hybrid DFT (HSE06) run on NaFeO2 [I-42d] finished: total magnetic moment per atom = 0.0 μB per atom [lab value: NaFeO2 (R-3m): saturation moment per atom = 1.25 μB (in a saturating field, pulsed-field magnetization to 25 T)]
hybrid DFT (HSE06) run on Na2ZnS2 [P-4m2] finished: atomic volume = 20 Å³/atom
r2SCAN+rVV10 run on HgPSe3 [P-31m] finished: atomic volume = 26 Å³/atom [lab value: HgPSe3 (C2/c): volume = 25.06 Å³/atom (diffraction)]
hybrid DFT (HSE06) run on Sr3P4 [Fdd2] finished: theoretical band gap = 1.5 eV
r2SCAN+U run on FeOF [Cmcm] finished: total magnetic moment per atom = 0.0 μB per atom
DFT (PBE) run on Ba2BiSbO6 [R-3] finished: ρ = 7.21 g/cc, decomposition energy (negative if stable) = -28 meV/atom, cohesive energy per atom = 4.78 eV atom⁻¹
DFT (PBE) run on NiFe3P2 [Pmn21] finished: atomic volume = 11 Å³/atom
hybrid DFT (HSE06) run on Cr4Tl3F13 [I4/mmm] finished: theoretical band gap = 3.5 eV
hybrid DFT (HSE06) run on Cu2O [I4/mmm] finished: theoretical band gap = 2.0 eV [lab value: Cu2O (phase not stated): band gap = 2.1 eV (low temperature, from exciton series, optical absorption)]
DFT (r2SCAN) run on NbCoP [Pnma] finished: largest atomic magnetic moment = 0.74 μB, saturation magnetisation μ_0M_s = 0.23 T, magnitude of the spin polarization at the Fermi level = 17 %, magnetic energy difference ΔE = E_other − EFM (lowest-energy other order) = 20 meV per magnetic atom
r2SCAN+D4 run on Si3H5N2Cl5 [P1] finished: heat of formation = -0.9 eV atom⁻¹
DFT (r2SCAN) run on KB2H7 [Imm2] finished: heat of formation = -0.3 eV atom⁻¹
DFT (r2SCAN) run on U4CN3 [Pm-3m] finished: ρ = 13.91 g/cc, decomposition energy (negative if stable) = -7 meV/atom, cohesive energy per atom = 6.69 eV atom⁻¹, total density of states (TDOS) at EF = 0.34 per eV per atom
DFT (r2SCAN) run on Cs3Fe4(PO4)4 [P1] finished: heat of formation = -2.2 eV atom⁻¹
DFT (PBE) run on WNa4O5 [P-1] finished: ρ = 4.77 g/cc, decomposition energy (negative if stable) = -96 meV/atom, cohesive energy per atom = 4.81 eV atom⁻¹
DFT (r2SCAN) run on RhMg2H5 [I4mm] finished: atomic volume = 9 Å³/atom
DFT (r2SCAN) run on AgTmSi [P-62m] finished: heat of formation = -0.6 eV atom⁻¹
hybrid DFT (HSE06) run on cubic perovskite HfSrO3 finished: theoretical direct gap Eg^dir = 5.65 eV, bandgap calculated with spin–orbit coupling (SOC) = 5.28 eV, ρ = 7.46 g/cc, decomposition energy (negative if stable) = 40 meV/atom [lab value: band gap = 6.1 eV (cubic perovskite); HfSrO3 (Pnma): band gap = 6.1 eV (film, spectroscopic ellipsometry); HfSrO3 (orthorhombic perovskite, Pnma): density = 7.6 g/cm³]
r2SCAN+rVV10 run on Pt3CdO6 [Cmmm] finished: shear modulus G = 76 GPa, modulus of elasticity = 206 GPa
r2SCAN+U+rVV10 run on CrC2O4·2H2O [I222] finished: ρ = 1.93 g/cc, decomposition energy (negative if stable) = 172 meV/atom
hybrid DFT (HSE06) run on Li3AsSe4 [Pmn21] finished: theoretical direct gap Eg^dir = 2.46 eV
DFT (r2SCAN) run on MnLu4S7 [Cm] finished: heat of formation = -2.1 eV atom⁻¹
DFT (r2SCAN) run on Mn4MgO8 [Cm] finished: ρ = 4.67 g/cc, decomposition energy (negative if stable) = 2 meV/atom, cohesive energy per atom = 5.08 eV atom⁻¹
r2SCANh run on MoFeZnO4 [Imma] finished: r2SCANh band gap = 1.27 eV, difference between the direct and fundamental band gaps (r2SCANh) = 0.06 eV
the Bethe-Salpeter equation (on r2SCAN's bands, from HSE06's gap) run on NbOF3 [I4], gap: HSE06 finished: first optically allowed excitonic transition energy (using the HSE06 bandgap) = 3.92 eV
hybrid DFT (HSE06) run on NbI2Br2 [P-1] finished: theoretical direct gap Eg^dir = 1.47 eV
DFT (LDA) run on B1 LiF, compare: elements finished: V_LDA = 7.46 Å³/atom, E_f (LDA) = -3.180 eV atom⁻¹ [lab value: volume = 8.17 Å³/atom (diffraction), formation enthalpy = -147.45 kcal/mol (single crystal, 298.15 K)]
r2SCAN+U run on VFe3Co2O8 [C2/m] finished: total magnetic moment per atom = 0.2 μB per atom
hybrid DFT (HSE06) run on AsHBr2 [P21/c] finished: theoretical band gap = 3.4 eV
DFT (r2SCAN) run on PtCr3N [P-4m2] finished: heat of formation = -0.5 eV atom⁻¹
DFT (r2SCAN) run on RhPSe [Pca21] finished: theoretical band gap = 1.2 eV
hybrid DFT (HSE06) run on Li3Ni2RuO6 [C2/m] finished: saturation magnetisation μ_0M_s = 0.00 T